Computed values

| crystal | symmetry | system | functional | result | lab value |
|---|---|---|---|---|---|
| Co2PdNi | No. 166 | - | PBEsol | unit cell dimension a 2.554 Å; c 49.35 Å; volumetric mass density 10.11 g cm⁻³; mean nearest-neighbour distance 2.464 Å; minimum nearest-neighbour distance 2.431 Å | - |
| AlGaAs2 | No. 115 | - | PBE | unit cell dimension a 4.072 Å; c 11.48 Å; volumetric mass density 4.304 g cm⁻³; mean nearest-neighbour distance 2.487 Å; minimum nearest-neighbour distance 2.483 Å | - |
| Janus SnSSe | No. 156 | substitutional antimony impurity at the selenium site, 1-in-9 doping, with +0.75% equibiaxial strain parallel to (0001) | PBE+D3(BJ) | unit cell dimension a 3.782 Å; c 5.831 Å; mean dopant-site bond length (CN = 3) 2.952 Å; ΔV/V (per-atom volumes) -0.235 % | - |
| CdZn2Se3 | No. 156 | substitutional copper impurity at the cadmium site (site 2 of 2), substitution level 1/6 | r2SCAN | unit cell dimension a 4.065 Å; c 20.29 Å; mean dopant-site bond length (CN = 4) 2.392 Å; ΔV/V (per-atom volumes) -2.030 % | - |
| Cu2Al3 | - | (0001) film, slab thickness of about 10 Å | PBEsol | unit cell dimension a 4.091 Å; mean nearest-neighbour distance 2.483 Å; thickness excluding van der Waals radii 8.502 Å | - |
| Li4RhH4 | No. 87 | substitutional oxygen impurity at the hydrogen site, substitution level 1/16 | PBEsol | unit cell dimension a 6.261 Å; c 3.997 Å; average distance from the dopant site to its nearest neighbor 1.821 Å; ΔV/V (per-atom volumes) 0.270 % | - |
| La4BiSb3 | No. 221 | substitutional sulfur impurity at the bismuth site, substitution level 1/4 | PBE | unit cell dimension a 6.533 Å; mean dopant-site bond length (CN = 6) 3.165 Å; ΔV/V (per-atom volumes) -1.764 % | - |
| SnGe | No. 186 | substitutional arsenic impurity at the germanium site, substitution level 1/18 | r2SCAN | unit cell dimension a 4.330 Å; c 7.119 Å; mean dopant-site bond length (CN = 4) 2.709 Å; ΔV/V (per-atom volumes) 0.485 % | - |
| hP12-WB2 | - | - | PBEsol | unit cell dimension a 3.000 Å; c 13.95 Å | a = 2.983, c = 13.879 Å (hexagonal) |
| MoAlB MAB phase | Cmcm | W substituting for Mo, 5.56% W | r2SCAN | unit cell dimension a 3.201 Å; length of lattice vector b 13.97 Å; c 3.100 Å; mean dopant-site bond length (CN = 6) 2.351 Å; ΔV/V (per-atom volumes) -0.010 % | - |
| W6MoN7 | P-6m2 | - | r2SCAN | unit cell dimension a 2.852 Å; c 20.23 Å | - |
| HfTi3N4 | R-3m | W substituting for Hf, 1 in 4 | PBEsol | unit cell dimension a 3.020 Å; c 29.60 Å; mean dopant-site bond length (CN = 6) 2.195 Å; ΔV/V (per-atom volumes) -1.005 % | - |
| TiTaAl6 | Cmmm | - | r2SCAN | unit cell dimension a 5.408 Å; length of lattice vector b 8.551 Å; c 5.408 Å | - |
| Fe3C | - | (100) film, slab thickness of about 8 Å | PBE | unit cell dimension a 4.476 Å; length of lattice vector b 6.730 Å; mean nearest-neighbour distance 1.959 Å; thickness excluding van der Waals radii 6.730 Å | - |
| ullmannite NiSbS | - | substitutional selenium impurity at the sulfur site, substitution level 1/8 | PBEsol | unit cell dimension a 5.880 Å; mean dopant-site bond length (CN = 4) 2.467 Å; ΔV/V (per-atom volumes) 1.197 % | - |
| Ga2S2Te | No. 109 | substitutional tin impurity at the gallium site, substitution level 1/12 | PBEsol | unit cell dimension a 7.101 Å; c 10.27 Å; mean dopant-site bond length (CN = 4) 2.678 Å; ΔV/V (per-atom volumes) 1.551 % | - |
| 4H-GeC | - | -2% biaxial strain in the (0001) plane | PBEsol | unit cell dimension a 3.157 Å; c 10.62 Å | - |
| Li2RhGa | No. 216 | - | r2SCAN | unit cell dimension a 5.937 Å | a = 6.032 Å |
| Al2NP | No. 160 | substitutional germanium impurity at the phosphorus site, (0001) biaxial strain ε_∥ = -1.5% (ordered-cell indexing), 1 of 7 sublattice sites | PBEsol | unit cell dimension a 3.394 Å; c 17.83 Å; mean dopant-site bond length (CN = 4) 2.366 Å; ΔV/V (per-atom volumes) 1.396 % | - |
| MgCdS2 | P4/mmm | I substituting for S (next to 2 Cd and 4 Mg), 1 in 16 | r2SCAN | unit cell dimension a 3.812 Å; c 5.448 Å; mean dopant-site bond length (CN = 6) 2.923 Å; ΔV/V (per-atom volumes) 3.399 % | - |
| Ga13C2 | No. 166 | - | PBEsol | unit cell dimension a 7.603 Å; c 17.85 Å; volumetric mass density 5.185 g cm⁻³; mean nearest-neighbour distance 2.149 Å; minimum nearest-neighbour distance 1.931 Å | - |
| WNbO4 | No. 65 | - | PBEsol | unit cell dimension a 6.968 Å; length of lattice vector b 7.029 Å; c 2.762 Å; volumetric mass density 8.365 g cm⁻³; mean nearest-neighbour distance 1.989 Å; minimum nearest-neighbour distance 1.953 Å | - |
| TeSe5 | No. 5 | - | PBEsol | unit cell dimension a 12.62 Å; length of lattice vector b 4.055 Å; c 7.081 Å; volumetric mass density 5.745 g cm⁻³; mean nearest-neighbour distance 2.487 Å; interaxial angle β in the conventional cell 123.6 degrees | - |
| MgCdZn4O6 | No. 1 | - | PBE | unit cell dimension a 3.338 Å; length of lattice vector b 5.361 Å; c 8.908 Å | - |